DFT results

La₄Ti₃O₉S₃ (P4/nmm) / r2SCANh / atomic volume: 16 Å³ per atom
GdAuSc₂O₄ (P4/mmm) / DFT-PBE / atomic volume: 16 Å³ per atom
Pd₂CuGa₆ (P3̄m1) / DFT-r2SCAN / atomic volume: 17 Å³ per atom
Zr₃O (R3̄c) / DFT-r2SCAN / atomic volume: 18 Å³ per atom [experiment: volume 17.83 Å³/atom (diffraction)]
CaMgAlF₇ (Imma) / DFT-r2SCAN / atomic volume: 12 Å³ per atom
RbAgF₄ (I4/mcm) / DFT-r2SCAN / atomic volume: 18 Å³ per atom
Cs2LaReO6 (Fm-3m) / DFT-PBE / atomic volume: 17 Å³ per atom
BeIn2O4 (Fd-3m) / DFT-PBE / atomic volume: 12 Å³ per atom
MgAuGa (P6̄2m), NM calculation / DFT-r2SCAN / atomic volume: 18 Å³ per atom [experiment: MgAuGa (P-62m): volume 17.62 Å³/atom (296 K, diffraction)]
LiBePO₄ (lithium beryllium phosphate) (Pna2₁) / DFT-r2SCAN / atomic volume: 10 Å³ per atom
PbS2O6 (R-3) / r2SCANh / atomic volume: 17 Å³ per atom
KScHfO₄ (Pmma) / DFT-r2SCAN / atomic volume: 16 Å³ per atom
Li₂PtS₃ (C2/m) / r2SCAN+rVV10 / atomic volume: 16 Å³ per atom
Ba₂TeCl₃ (P1) / r2SCAN+rVV10 / atomic volume: 32 Å³ per atom
Zr3VAs5 (P63/mcm) / DFT-r2SCAN / atomic volume: 18 Å³ per atom
RaBa₂Cl₆ (P6̄) / r2SCAN0 / atomic volume: 30 Å³ per atom
CaY₂Co₂Ni₇ (R3̄m) / DFT-r2SCAN / atomic volume: 14 Å³ per atom
Fe₄Co₂BP₂ (Amm2) / DFT-r2SCAN / atomic volume: 10 Å³ per atom
Mg11Bi8 (P-3m1) / r2SCAN+rVV10 / atomic volume: 29 Å³ per atom
Ca2H(BH4)3 (P1) / DFT-r2SCAN / atomic volume: 11 Å³ per atom
Ti₄C₂N (P2/c) / DFT-r2SCAN / atomic volume: 11 Å³ per atom
Pt₅Cu₄Sb (P4/m) / DFT-r2SCAN / atomic volume: 14 Å³ per atom
NiFeSe₄ (P2₁/c) / DFT-r2SCAN / atomic volume: 17 Å³ per atom
LuFe₄Si₂ (P4₂/mnm) / DFT-r2SCAN / atomic volume: 14 Å³ per atom
KO₃ (potassium ozonide) (I4/mcm) / DFT-r2SCAN / atomic volume: 16 Å³ per atom [experiment: volume 16.35 Å³/atom (diffraction)]
CoFeF6 (P21/c) / r2SCAN+U / atomic volume: 13 Å³ per atom
AgMnF₃ (Pnma) / r2SCAN+U / atomic volume: 13 Å³ per atom
MgNiRh₂B (P2/m) / DFT-r2SCAN / atomic volume: 12 Å³ per atom
KFeO₂ (potassium ferrite) (Ima2) / DFT-r2SCAN / atomic volume: 16 Å³ per atom [experiment: KFeO2 (Pbca): volume 15.55 Å³/atom (diffraction)]
(SCl₃)(AsF₆) (P6₃) / r2SCAN+D4 / atomic volume: 20 Å³ per atom
NaNi₂BeAs (P4/nmm) / r2SCAN+rVV10 / atomic volume: 14 Å³ per atom
V₈AlSn (R3̄m) / DFT-PBE / atomic volume: 14 Å³ per atom